DFT results

| compound | space group | system | theory | remark | calculated smallest direct gap [eV] | experiment |
|---|---|---|---|---|---|---|
| CdZn₃SO₃ | Pm | +1.5% (001) biaxial strain, out-of-plane dimension fixed | HSE06@PBE | - | 1.451 | - |
| Sc₂TaNbO₈ | P2 | +4.5% shear, axes [010] and [100] | HSE06 | - | 5.288 | - |
| Pb₆S₅Se | C2/m | (001) in-plane biaxial strain of +3% | revPBE | - | 0.554 | - |
| Zr₃GeO₈ | Pmmm | - | HSE06@PBE | - | 3.118 | - |
| Ag₂ClBr | P3m1 | - | GFN1-xTB (tight binding) | - | 2.575 | - |
| GaAlNP | Pmc2₁ | - | PBEsol | doubtful: the gap is so narrow that the bands may be crossed or inverted | 0.251 | - |
| MgCdTe₂ | R3m | - | PBEsol | - | 1.273 | - |
| Ge2ZrTiO6 | Pmm2 | at 3 GPa | PBEsol | - | 2.033 | - |
| sodium bismuth sulfide | R-3m | - | GLLB-SC | - | 2.968 | NaBiS2 (alloy, Fm-3m): band gap 1.4 eV (nanostructure, optical absorption) |
| lead bromide | P4₂/mnm | +1% (001) biaxial strain, out-of-plane dimension fixed | HSE06@PBE | - | 3.340 | unstrained PbBr2 (Pnma): band gap 4.1 eV (8 K, two-photon excitation spectroscopy) |
| Mg₂CdZnO₄ | P3m1 | - | GW (G0W0 from PBE) | - | 2.071 | - |
| indium monotelluride | C2/m | - | HSE06@PBE | doubtful: the step to a band edge, which was taken from another method's bands, may not hold here | 0.613 | InTe (I4/mcm): band gap 0.22 eV (polycrystal, optical absorption) |
| Ca₂TiPbO₆ | Fm-3m | - | r²SCAN0 | - | 4.552 | - |
| SnGe₇O₈ | Cm | - | LDA | - | 1.413 | - |
| BiIn2GaO6 | R3 | - | PBEsol | - | 2.386 | - |
| GeBi2As2I2 | R-3m | - | HSE06 | - | 0.449 | - |
| In₃AlGa₂P₆ | P31m | - | HSE06@PBE | - | 1.554 | - |
| barium hexafluorogermanate | R-3m | (0001) in-plane biaxial strain of +0.8% | HSE06 | - | 7.915 | - |
| cinnabar-type mercury selenide | - | - | LDA | - | 0.521 | HgSe (F-43m): band gap 0.0 eV (zero-gap material) |
| epsilon-iron monosilicide | P2₁3 | uniaxial strain ε = -1.6% along [111] | r²SCAN | - | 0.335 | unstrained FeSi (cubic FeSi (B20), P213): smallest direct gap 0.07 eV (single crystal, 7 K, spectroscopic ellipsometry) |
| potassium tetrabromoplatinate(II) | P4/mmm | (001) in-plane biaxial strain of +0.8% | B3LYP | - | 3.171 | - |
| calcium chloride | Fm-3m | +2.25% shear, axes [110] and [001] | revPBE | - | 5.308 | unstrained CaCl2 (Pnnm): band gap 10.5 eV (single crystal, XPS and quantum yield) |
| titanium orthosilicate | C2 | - | optB88-vdW | - | 3.654 | - |
| 3C-aluminum nitride | - | uniaxial strain ε = +2.4% along [111] | PBE0 | - | 6.169 | AlN (F-43m): smallest direct gap 5.93 eV (film, spectroscopic ellipsometry) |